Within DFT-PBE, tetragonal Ca3NiReSe7 (#107) (remark: doubtful: it includes the strain energy of another functional's geometry) is found to have a formation energy per atom of -0.78 eV atom⁻¹.
tetragonal NaAlSi (#129) (+0.75% biaxial strain in the (001) plane) was studied in DFT-PBEsol, where its lattice parameter a equals 4.133 angstrom, its c lattice constant equals 7.264 angstrom, its mass per unit volume equals 2.089 g cm⁻³, its avg. NN distance r_NN equals 2.746 angstrom, its shortest Na–neighbor distance in the first coordination shell equals 3.105 angstrom and its distance from Na to its farthest first-shell neighbor equals 3.535 angstrom. Experiment gives unstrained NaAlSi (anti-PbFCl type, tetragonal, P4/nmm) a = 4.122, c = 7.363 Å (XRD).
monoclinic LuScSi2O7 (#5) was studied in optB88-vdW, where its electron effective mass equals 2.20 m0.
Within DFT-PBE, hexagonal ordered MnS0.5Se0.5 (#187) (-1% uniaxial strain along [1-100]) is found to have an average v_F of 2.938 10⁵ m/s and a maximum spin magnetic moment on a single atom of 3.516 μ_B.
Within DFT (r2SCAN), Al2PAs (Pm) is found to have an electron effective mass of 0.32 m0.
Within DFT-PBE, hcp Cu (-2.4% biaxial strain in the (11-20) plane) (remark: without LO-TO splitting) is found to have a top zone-centre optical mode of 281 cm^-1.
Na2BiNbO6 (R3) was studied in DFT-PBE, where its directional harmonic mean hole mass ⟨1/m_h*⟩⁻¹ equals 3.676 m0.
Within DFT-PBE, SnPbGe2 (Pmm2) (remark: doubtful: it includes the strain energy of another functional's geometry) is found to have a formation energy per atom of 0.29 eV atom⁻¹.
trigonal ordered GeS1.75Se0.25 (#156) was studied in DFT (LDA) (remark: doubtful: it includes the strain energy of another functional's geometry), where its formation energy per atom equals -0.33 eV atom⁻¹.
tetragonal Y2Al3N5 (#139) was studied in DFT-PBE, where its V/N equals 11.6 Å3/atom.
Within HSE06@PBE, monoclinic ordered GaP0.5As0.5 (#8) (-0.8% uniaxial strain along [001]) is found to have a calculated min. direct gap of 1.683 eV. As measured, GaP0.5As0.5 (alloy, F-43m) has a smallest direct gap of 2.04 eV (polycrystal, 1e+17 carriers per cm³, 300 K, electroreflectance).
tetragonal ordered Mg0.5Zn0.5O (#115) (at 8 GPa) was studied in DFT-PBEsol, where its ΔV/V_0 equals -5.250 %.
Within PET-OMat-S (machine-learned potential), SrFeSO2 (P4/mmm) is found to have an elastic constant C44 of 17.86 GPa, a VRH Poisson's ratio of 0.308, a polycrystalline longitudinal elastic wave velocity v_l of 5.490 km/s, a polycrystalline transverse sound velocity of 2.892 km/s and a Debye temperature from elastic constants of 386.2 K.
tetragonal LaAlO3 (#140) (+1.5% uniaxial strain along [001]) was studied in DFT-PBE, where its average transverse strain equals -0.422 %.
Within MACE-MPA-0 (machine-learned potential), trigonal MgCd2PAs (#156) (+1.2% uniaxial strain along [11-20]) is found to have a V/N of 22.2 Å3/atom.
Within MACE-MPA-0+D3(BJ) (machine-learned potential), monoclinic TaNb2P3 (#8) is found to have a formation energy per atom of -1.04 eV atom⁻¹.
tetragonal Ba3In2O6 (#139) (-2.4% uniaxial strain along [001]) was studied in DFT-PBEsol, where its strain-induced change in total energy equals 4.322 meV per atom and its uniaxial stress (tension positive) equals -3.189 GPa.
orthorhombic ordered Mg0.25Cd0.75S0.5Se0.5 (#38) (+2.4% biaxial strain in the (010) plane) was studied in DFT-PBEsol, where its directional harmonic mean hole mass ⟨1/m_h*⟩⁻¹ equals 0.277 m0, its strain-induced change in total energy equals 7.373 meV per atom and its mean biaxial stress (tension positive) equals 2.017 GPa.
rhombohedral Hf8C5 (#166) (on the lattice of Ti8C5) was studied in AM05, where its DOS within ~0.4 eV of E_F equals 0.365 states/eV per atom.
NbWS2Se2 (P-6m2) (+1% biaxial strain in the (0001) plane) was studied in GFN1-xTB (tight binding), where its V/N equals 17.6 Å3/atom.
A 2D sheet of Bi2S3 (-1% biaxial strain in its plane) was studied in DFT (LDA), where its ionization potential (IP) equals 6.46 eV.
Within MACE-MPA-0 (machine-learned potential), trigonal HfTaMoC3 (#156) is found to have a V/N of 11.3 Å3/atom.
Within r2SCAN0, monoclinic ordered WS1.25Se0.75 (#6) (Pm order with 40% unlike pairs) (remark: doubtful: it includes the strain energy of another functional's geometry) is found to have a configurational energy relative to the ordered Pm structure containing 45% unlike pairs of 3.954 meV per atom.
Within SevenNet-l3i5+D3(BJ) (machine-learned potential), Zn2HfSnO6 (R3) (+1% uniaxial strain along [11-20]) is found to have a V/N of 11.6 Å3/atom.